First-principles data

According to GGA-PBEsol, WNbTa$_2$C$_2$ (P3m1) has a resistivity at 300 K of 17 μΩ cm.
At the r²SCAN level, Cu$_3$RhMg$_4$ (P4/mmm) shows a resistivity at 300 K of 8 μΩ cm.
According to r²SCAN, CaIn2Si2 (P-3m1) (remark: doubtful) has a resistivity at 300 K of 56 μΩ cm.
At the r²SCAN level, VZrTa$_3$N$_5$ (P3m1) shows a resistivity at 300 K of 30 μΩ cm.
At the r²SCAN level, Mg2Y3In (P-3m1) shows a resistivity at 300 K of 45 μΩ cm.
According to GGA-PBEsol, Al2Cu (C2/m) has a resistivity at 300 K of 6 μΩ cm. As measured, Al2Cu (I4/mcm) has a resistivity of 6.5 μΩ cm (295 K).
According to r²SCAN, Nb2CN (Pmma) has a resistivity at 300 K of 28 μΩ cm.
At the GGA-PBEsol level, Mg$_3$Pd$_2$Sc$_3$Si (P$\bar{6}$2m) shows a resistivity at 300 K of 44 μΩ cm.